Simulation summary

DFT-r2SCAN run on Th3P2N2 (space group #166) finished: average volume per atom = 21.6 Å³ per atom
DFT-r2SCAN run on triplite-type Cd2PO4F finished: average volume per atom = 13.2 Å³ per atom
DFT-r2SCAN run on Au5Cu2La4 (space group #10) finished: average volume per atom = 24.2 Å³ per atom
DFT-r2SCAN run on Zn5Cu2Ir2 (space group #2) finished: average volume per atom = 13.2 Å³ per atom
DFT-r2SCAN run on UK2O2Se2 (space group #12) finished: average volume per atom = 24.9 Å³ per atom
DFT-r2SCAN run on GaZn4Pt5 (space group #123) finished: average volume per atom = 14.3 Å³ per atom
DFT-r2SCAN run on MoNb3Ta (space group #8) finished: average volume per atom = 17.5 Å³ per atom
DFT-r2SCAN run on IrRh6Fe (space group #123) finished: average volume per atom = 13.7 Å³ per atom
DFT-r2SCAN run on PuP2O7 (space group #205) finished: average volume per atom = 17.1 Å³ per atom
DFT-r2SCAN run on Ba6RhPtAu2 (space group R3) finished: average volume per atom = 40.7 Å³ per atom
r²SCAN+rVV10 run on C10H11NO2 (space group #2) finished: average volume per atom = 8.5 Å³ per atom; vs lab value: volume 9.07 Å³/atom (120 K, diffraction)
DFT-r2SCAN run on Rb4Hg3F12 (space group R-3m) finished: average volume per atom = 17.6 Å³ per atom
DFT-r2SCAN run on Mg2Ag8Zn (space group Imm2) finished: average volume per atom = 17.7 Å³ per atom
r²SCAN+rVV10 run on SrGe3Cl8 (space group #8) finished: average volume per atom = 27.7 Å³ per atom
DFT-r2SCAN run on Ag8Mg3 (space group #12) finished: average volume per atom = 17.5 Å³ per atom
r²SCAN+U run on cubic CrSr2SbO6 finished: average volume per atom = 12.3 Å³ per atom